| Formula | Space group | System | Theory | Remark | Result | expt. |
|---|---|---|---|---|---|---|
| Ba3P14 | R32 | - | r2SCAN+rVV10 | - | mass density 3.14 g/cm^3; cohesive energy Ec 3.78 eV per atom | - |
| AgMg3AlS5 | Cm, #8 | - | HSE | - | calculated band gap Eg 2.40 eV | - |
| Rb2Hg7 | P-3m1, #164 | - | r²SCAN | - | mass density 9.26 g/cm^3; signed distance to the hull of all other phases (positive above) -5 meV per atom; cohesive energy Ec 0.77 eV per atom; total DOS at the Fermi energy 0.32 per eV per atom | - |
| K2CrBr4 | Cmce, #64 | - | r2SCAN+rVV10 | the magnetic order is undecided | largest local moment 3.57 Bohr magnetons; magnetisation μ0M 0.21 T; ferromagnetic stabilization energy relative to the lowest competing magnetic order 0.0 meV per magnetic atom | - |
| CsAg2VS4 | I-42m | - | GGA-PBE | - | heat of formation -0.63 eV per atom | - |
| MoIBr2 | Cmcm, #63 | - | r2SCAN+U+rVV10 | - | mass density 4.85 g/cm^3 | - |
| LaNiO3 | R-3c, #167 | double counting: following, kelvin: 600 | PBEsol+DMFT at 600 K with no U on the anions | - | minimum of the magnetic-ion character at the VBM and at the CBM (DMFT, 0 if gapless or if the gap is set by a wide band) 20 % | - |
| CsInF3 | Fm-3m, #225 | - | G0W0@r2SCAN | - | minimum direct gap from r²SCAN-based G₀W₀ 6.07 eV; minimum direct gap minus fundamental gap from G0W0 on top of r2SCAN 0.42 eV | - |
| TbZn2 | Imma, #74 | - | GGA-PBE | - | mean atomic volume 20.3 A^3/atom | volume = 20.15 Å³/atom (diffraction) |
| antiperovskite Lu3AlC | Pm-3m, #221 | - | r²SCAN | - | mean atomic volume 21.0 A^3/atom | - |
| CsAuTe | Cmcm, #63 | - | r²SCAN | - | heat of formation -0.81 eV per atom | - |
| MnRhO4 | Cmmm | - | r²SCAN | - | largest local moment 2.44 Bohr magnetons; magnetisation μ0M 0.42 T; magnitude of the spin polarisation P at the Fermi energy 67 %; ferromagnetic stabilization energy relative to the lowest competing magnetic order 11.9 meV per magnetic atom | - |
| BiMnF8 | C2, #5 | - | the learned potential PET-OMATPES, at its own relaxed structure and not DFT's | - | volume after relaxation with a machine learning potential 13.76 A^3/atom; ML-potential energy of formation for structures optimised with the same potential -2.317 eV per atom; machine-learned force field energy above the hull of competing phases at MLFF-optimised geometries 63 meV per atom | - |
| CsLiCl2 | P-4m2, #115 | ion: Li, by: vacancy | the learned potential PET-MAD (on structures that it relaxed and DFT didn't) | - | activation energy for Li vacancy hopping (machine-learned force field) 0.21 eV | - |
| NaNbO3 (phase Q) | - | - | GGA-PBE | - | calculated band gap Eg 2.47 eV | optical gap = 3.52 eV (orthorhombic, powder, diffuse reflectance Tauc plot) |
| Li3SbO4 | Cmmm | - | r²SCAN | - | shear elastic modulus 58.9 GPa; elastic modulus (E) 147 GPa | - |